Simulation summary

| crystal | symmetry | system | method | remark | result | observed |
|---|---|---|---|---|---|---|
| Ag3Ta | P-6m2 | - | MS2 | - | ΔE_f 0.16 eV/atom | - |
| ZnLaSi | I4_1md | - | rVV10 | - | calculated bandgap 0.00 eV | - |
| GaAu3Mg4 | P4/mmm | - | PBEsol | - | electronic density of states near the Fermi level (within about 0.2 eV) 0.294 states/eV per atom | - |
| ReTe2 | P6_3/mmc | - | rVV10 | - | electronic density of states near the Fermi level (within about 0.2 eV) 0.870 states/eV per atom; stiffness matrix element C11 72.88 GPa; stiffness matrix element C12 72.89 GPa; stiffness matrix element C13 13.21 GPa; stiffness matrix element C33 48.17 GPa; stiffness matrix element C44 14.57 GPa | - |
| TiNbZr2Si4 | Pm | - | PBEsol | - | V/N 16.1 Å³/atom | - |
| AgSnGaF6 | P3 | -3% biaxial strain in the (0001) plane | r²SCAN | - | ε_s 29.7 | - |
| AlNiRh2 | P4/mmm | - | WC | - | electronic density of states near the Fermi level (within about 0.2 eV) 0.962 states/eV per atom; Fermi-surface average of v_F 2.725 10⁵ m/s | - |
| Be2AsP7 | P1 | - | PBEsol | - | lowest q = 0 optical phonon frequency ν_opt (minus sign if imaginary) 125.8 cm^-1 | - |
| Co4WMoTi6 | I4/mmm | - | HSE06 | - | V/N 13.8 Å³/atom | - |
| ThSe2Cl2 | C2/m | -1.5% biaxial strain in the (001) plane | MACE-MPA-0+D3(BJ) (machine-learned potential) | - | V/N 28.2 Å³/atom | - |
| SiC | C2/m | -1.2% uniaxial strain along [100] | r²SCAN | without LO-TO splitting | highest Γ-point phonon frequency 954 cm^-1 | unstrained SiC (3-layer polytype, F-43m): highest zone-centre phonon = 795 cm⁻¹ (Raman) |
| MoSe2 | P6_3mc | - | LDA | without LO-TO splitting | highest Γ-point phonon frequency 304 cm^-1 | MoSe2 (2H, P63/mmc): highest zone-centre phonon = 353 cm⁻¹ (few layers, film, 2 layers, 300 K, confocal Raman) |